Computed values

DFT-HSE06 predicts that the (10-10) surface of NaYTl2Cl6 (R-3) (8.7 Å film) has an electron affinity of 2.34 eV.
HISS predicts that the (11-20) surface of MgPbSe3Sn (P3m1) (film 6.2 angstroms in thickness) has an electron affinity of 3.98 eV.
DFT-HSE06 predicts that the (1 0 0) surface of AsAuO3 (C2/m) (film 4.8 angstroms in thickness) has an electron affinity of 4.68 eV.
DFT-HSE06 predicts that the (0 0 1) surface of AlGaP2 (P21/m) (film 12.9 angstroms in thickness) has an electron affinity of 3.61 eV.
HSEsol gives the (0 0 1) surface of Cr4S8Sn (F-43m) (film 10.0 angstroms in thickness) (remark: doubtful: this k-mesh is coarse for a metal) an electron affinity of 5.41 eV.
DFT-PBEsol predicts that the (101) surface of Tl2MnCl2Br4 (I4/mmm) (11.4 Å film) has an electron affinity of 5.66 eV.
rev-vdW-DF2 gives a sheet of S4Se2Sn3 (P-1) (2-layer stack) an electron affinity of 5.50 eV.
DFT-PBEsol gives a (100) film of Ge3N4O3Y2 (~8 Å thick, indexed on the ordered crystal's axes) an electron affinity of 3.89 eV.
DFT-r2SCAN predicts that the (1 0 1) surface of GeMg2Se4 (I-42m) (film 5.2 angstroms in thickness) has an electron affinity of 3.90 eV.
HISS predicts that a sheet of HfSTe (remark: doubtful) has an electron affinity of 4.95 eV.
DFT-PBEsol predicts that the (0 1 0) surface of F6In2Ti (C2/m) (film 3.8 angstroms in thickness) has an electron affinity of 4.10 eV.
DFT-r2SCAN gives a (11-20) film of BGa4P4Sb (thickness ≈ 8 Å, indices referred to the ordered cell, As substituted for the outermost P) an electron affinity of 4.26 eV.
HISS+SOC gives the (0 1 0) surface of Cd3PbS4 (Cm) (film 8.4 angstroms in thickness) an electron affinity of 3.30 eV.
DFT-r2SCAN gives the (11-20) surface of ZnO (R3m) (4.8 Å film) an electron affinity of 4.09 eV. When ZnO (P63mc) is measured, the electron affinity is 4.38 eV ((11-20) face).
DFT-PBEsol predicts that the (0 1 0) surface of Ca2O6OsSc (P21/c) (film 5.6 angstroms in thickness) (remark: not the ground state) has an electron affinity of 3.91 eV.
r2SCAN+rVV10 predicts that the (1 0 0) surface of Ba2Bi2Cd (Cmc21) (film 5.0 angstroms in thickness) has an electron affinity of 1.62 eV.
DFT-HSE06 predicts that the (1 0 1) surface of Br4Cl2Rb2Te (I4/m) (film 6.1 angstroms in thickness) has an electron affinity of 3.41 eV.
DFT-HSE06 predicts that the (010) surface of MgCdZnTe3 (Cm) (8.9 Å film) has an electron affinity of 3.25 eV.
DFT-PBEsol predicts that the (11-20) surface of C2SbSc4Te (P-6m2) (film 6.9 angstroms in thickness) has an electron affinity of 3.43 eV.
SCAN+rVV10 gives a sheet of Mo2SSeTe2 (Cm) (1 layer) (remark: doubtful) an electron affinity of 3.85 eV.
sX-LDA predicts that a sheet of Hf2Pt2S3Se5 (Cm) (2-layer stack) (remark: doubtful) has an electron affinity of 5.22 eV.
DFT-PBEsol gives the (100) surface of K2HOBr (P21/m) (12.6 Å film) an electron affinity of 1.08 eV.
DFT (LDA) gives the (010) surface of Mg3SSe2 (Cc) (18.6 Å film) an electron affinity of 3.80 eV.
DFT-PBEsol gives the (1 0 0) surface of GeHgSe (Pmn21) (film 7.8 angstroms in thickness) an electron affinity of 4.20 eV.
DFT-HSE06 gives the (0 0 1) surface of celestine (O4SSr) (Pnma) (film 10.3 angstroms in thickness) an electron affinity of 1.33 eV.
DFT-r2SCAN gives the (0 1 0) surface of Ag3BiCd2O6 (C2/m) (film 10.1 angstroms in thickness) an electron affinity of 4.97 eV.
r2SCAN+D3(BJ) gives the (10-11) surface of O3SrTi (R-3) (film 17.8 angstroms in thickness) an electron affinity of 0.67 eV. When O3SrTi (perovskite, Pm-3m) is measured, the electron affinity is 4.1 eV.
PBEsol+D3 gives the (0 0 1) surface of CdO2Rb2 (Pbcn) (film 6.3 angstroms in thickness) an electron affinity of 0.65 eV.
LAK gives the (1 0 0) surface of AlBN2 (P-4m2) (film 7.0 angstroms in thickness) an electron affinity of 3.08 eV.
rev-vdW-DF2 gives the (11-20) surface of BGa3InP5 (R3m) (film 7.6 angstroms in thickness) an electron affinity of 4.28 eV.
mTASK gives a Br_S center in a sheet of Mo2SSe2Te (25% Br doping) (remark: doubtful) an electron affinity of 3.39 eV.
DFT-r2SCAN gives a (11-20) film of KPZn (thickness ≈ 10 Å, indices referred to the ordered cell, Cs substituted for the outermost K) an electron affinity of 1.56 eV.